Calculated properties

Sb3N5 (Cmcm), -1.2% uniaxial strain along [001] by DFT-PBEsol → mean atomic volume 13.7 Å³ per atom
Mo2WSi6 (C222), uniaxially strained by -2% along [100] by PET-MAD-S 1.6 (machine-learned potential) → mean atomic volume 13.1 Å³ per atom
Al4P3As (Amm2), -3.6% biaxial strain in the (001) plane by PET-OMat-S (machine-learned potential) → mean atomic volume 20.7 Å³ per atom
fcc Pd by PW91 → mean atomic volume 15.3 Å³ per atom; vs observed: volume 14.71 Å³/atom (diffraction)
cubic RbGeI3 by PBE+SOC → mean atomic volume 43.0 Å³ per atom; vs observed: volume 43.07 Å³/atom (diffraction)
Cu3InO2 (R-3m), at 7.5 GPa by DFT-PBEsol → mean atomic volume 13.9 Å³ per atom
Nb2TaSrO6 (Amm2), -2% equibiaxial strain in (100) by DFT-r2SCAN → mean atomic volume 12.4 Å³ per atom
PbCdS2 (P4/mmm), at 4 GPa by PET-OMat-S (machine-learned potential) → mean atomic volume 22.7 Å³ per atom